Computed values

| Crystal | Symmetry | Method | Calculated E_gap [eV] | experiment |
|---|---|---|---|---|
| CsAu (cesium auride) | Pm3̄m, cubic | mBJ | 1.0 | optical gap = 2.6 eV (optical absorption) |